Calculations on B2 RuAl in No. 221 with PW91 yield a volume of 14 Å³/atom. Measurements on it find a volume of 13.39 Å³/atom (diffraction).
Calculations on rhombohedral Ca2PI in No. 166 with PET-OMAD-S (machine-learned potential) yield a volume of 29 Å³/atom. In the lab, it shows a volume of 29.75 Å³/atom (diffraction).
Calculations on LiC in Immm (at 8 GPa) with PET-OMat-S+D3(BJ) (machine-learned potential) yield a volume of 10 Å³/atom. In experiments on LiC (Immm) at ambient pressure, the volume is 11.99 Å³/atom (diffraction).
With PET-OMAD-S (machine-learned potential), we obtain for tetragonal ordered ZnSe0.25Te0.75 in No. 115 a volume of 27 Å³/atom.